First-principles data

We ran DFT (PBEsol) on GeSn3PO7 (space group Pmm2) (middle pair) and found that its calculated energy separation between the highest filled and lowest empty states is 0.000 eV.
When a neutral O interstitial defect in NaLiAsPN4 (space group I-4) (32-atom supercell, referenced to the pure elements) is calculated with DFT (PBE) (remark: doubtful: it includes the strain energy of another functional's geometry), the E_f is 1.09 eV.
We ran rev-vdW-DF2 on a sheet of rhombohedral CrCl3 (space group R-3) (2 layers) (remark: doubtful) and found that its CBM effective mass is 5.43 m0.
When a neutral Nb monovacancy in ordered Ta0.5Nb0.5N (space group Pmma) (32 atoms/cell) is calculated with DFT (PBEsol), the average outward movement of the atoms coordinating the defect site is 0.066 Å and the greatest distance moved by any host atom is 0.089 Å.
We ran DFT (PBE) on Sr3Zr2NbO9 (space group P-3m1) and found that its E_form is -3.08 eV atom⁻¹.
We ran HSE03 on the (0 1 0) monoclinic HfO2 surface (10.4 Å slab) and found that its E_vac − E_VBM is 4.53 eV.
When Sr2ScVO6 (space group I4/m) is calculated with DFT (PBEsol) (remark: doubtful), the CBM effective mass is 0.86 m0.
We ran DFT (PBEsol) on a neutral W monovacancy in χ-WCo3 (supercell of 24 atoms, under tungsten-rich conditions) and found that its E_f is 3.95 eV.
When O substituting for N in Li4NH (space group I41/a) (1 in 10) is calculated with r2SCAN meta-GGA, the lattice parameter a is 4.827 Å, the unit-cell edge length c is 9.816 Å, the avg. dopant–NN distance (8 neighbors) is 2.064 Å and the relative change in volume per atom is -0.374 %.
We ran DFT-LDA on the (11-20) HfVN2 surface (space group P-6m2) (8.9 Å slab) and found that its work function φ is 2.76 eV.
We ran PET-MAD-S 1.6 (machine-learned potential) on Hf3ZrNbC3N2 (space group Imm2) and found that its mean atomic volume is 12.0 Å^3/atom.
When RuPdSi4 (space group R-3m) is calculated with DFT (PBE), the lattice parameter a is 4.043 Å, the unit-cell edge length c is 19.96 Å, the D_calc is 5.637 g/cc, the mean nearest-neighbour distance is 2.452 Å and the separation of the closest pair of atoms is 2.430 Å.
When a neutral H interstitial defect in WVS4 (space group P-6m2) (24 atoms/cell) is calculated with PBE+D3(BJ), the greatest distance moved by any host atom is 0.049 Å.
We ran WC on TiSi (space group Cmmm) and found that its mean density of states in a window of roughly ±0.4 eV centred on EF is 0.606 states/eV per atom.
When the (100) surface of GaAl4As5 (space group Imm2) (8.0 Å film) is calculated with HSE06@PBE, the electron affinity is 3.91 eV.
When the (1 1 0) GaAs surface (4.1 Å slab) is calculated with DFT (PBE), the calculated energy band gap is 1.51 eV. Measurements on bulk GaAs (zincblende, F-43m) find a band gap of 1.42 eV (300 K, spectroscopic ellipsometry).
We ran r2SCAN meta-GGA on Cd4SnSiO8 (space group F-43m) and found that its mean atomic volume is 12.8 Å^3/atom.
When a two-dimensional (2D) nanosheet of SnSSe (space group P6_3mc) (thickness of 2 layers) is calculated with optB86b-vdW, the calculated direct band gap is 1.159 eV.
We ran r2SCAN meta-GGA on Na2MoO4 (space group I4_1/amd) and found that its lattice parameter a is 6.400 Å and its unit-cell edge length c is 9.057 Å.
We ran WC on neutral antisite Ge on the Si sublattice in ZrSnGeSi3N8 (space group R3m) (28 atoms/cell) and found that its calculated max. energy gap near EF is 1.082 eV and its calculated energy separation between the highest filled and lowest empty states is 1.082 eV.
When the (100) surface of tetragonal ZrOS (space group P4/nmm) (3.6 Å film) is calculated with DFT-LDA, the calculated direct band gap is 2.097 eV.
When a two-dimensional (2D) nanosheet of TiSSe (space group P3m1) (1 ML) is calculated with PBE+D3(BJ), the cleavage energy is 0.54 J m-2.
We ran DFT (PBEsol) on the (1 1 0) CoCuAl surface (space group F-43m) (9.7 Å slab) and found that its γ_surf is 1.44 J m-2.
We ran DFT (PBE) on a two-dimensional (2D) nanosheet of WSSe (space group Pm) (1 ML) (remark: doubtful) and found that its E_vac − E_VBM is 4.95 eV.
When the (0 0 1) CuTaS3 surface (space group Pnma) (11.7 Å slab) is calculated with DFT (PBEsol), the γ_surf is 0.22 J m-2.
When the (1 0 0) rutile WO2 surface (space group P4_2/mnm) (7.5 Å slab) is calculated with DFT (PBE), the mean density of states in a window of roughly ±0.2 eV centred on EF is 0.369 states/eV per atom.
When the (1 1 0) ordered TiGa0.5Al0.5 surface (space group Pmmm) (4.6 Å slab) is calculated with DFT (PBEsol), the mean nearest-neighbour distance is 2.711 Å, the vertical distance between the film's topmost and bottommost nuclei is 2.472 Å and the separation of the closest pair of atoms is 2.651 Å.
We ran SevenNet-0 (machine-learned potential) on a neutral S monovacancy (next to 6 Pb) in Pb2SnS3 (space group P-3m1) (24-atom supercell, referenced to the pure elements) and found that its E_f is 1.57 eV.
When a neutral Hf vacancy (next to 6 C) in Hf4C3N (space group Pm-3m) (32-atom cell) is calculated with revTPSS, the mean density of states in a window of roughly ±0.4 eV centred on EF is 0.244 states/eV per atom.
We ran r2SCAN+rVV10 on a two-dimensional (2D) nanosheet of rhombohedral WS2 (thickness of 2 layers) and found that its calculated direct band gap is 1.976 eV. In the lab, bulk WS2 (3R, R3m) shows a smallest direct gap of 2.06 eV (77 K, A exciton transition energy, exciton binding not added).
We ran DFT (PBEsol) on Si and found that its lattice parameter a is 5.436 Å, its D_calc is 2.323 g/cc, its mean nearest-neighbour distance is 2.354 Å and its minimum interatomic distance excluding H atoms is 2.354 Å. When it is measured, a = 5.43 Å (diamond, 300 K) and the density is 2.33 g/cm³ (diamond type).
We ran LDA (VWN) on the (1 1 0) TiTaRu2 surface (space group Fm-3m) (6.6 Å slab) and found that its calculated energy band gap is 0.00 eV.